Calculated properties

formula & symmetry & case & lab value & method & volume [Å³/atom] \\
\hline
C$_5$Hf$_4$Ta & I4/mmm & - & - & DFT-PBEsol & 12.0 \\
cubic cesium lead trichloride & - & - & volume = 35.22 Å³/atom (diffraction) & PBE+D3 & 37.1 \\
C$_3$Ge$_2$HfSi$_4$ & R3m & - & - & rev-vdW-DF2 & 14.6 \\
LuOs2Si2 & I4/mmm & +3% biaxial strain in the (100) plane & - & DFT-PBEsol & 16.6 \\
Co$_9$NbTa$_2$ & R3m & - & - & DFT-PBEsol & 11.5 \\
ZrWMo2Se2Te6 & Pm & at 8 GPa & - & DFT (LDA) & 21.5 \\
boron monoarsenide (BAs) & P6$_3$/mmc & - & BAs (F-43m): volume = 13.63 Å³/atom (diffraction) & DFT (LDA) & 17.6 \\
ordered Hf$_{0.5}$Ti$_{0.5}$Ge & Pmmn & - & - & DFT-PBE & 17.6 \\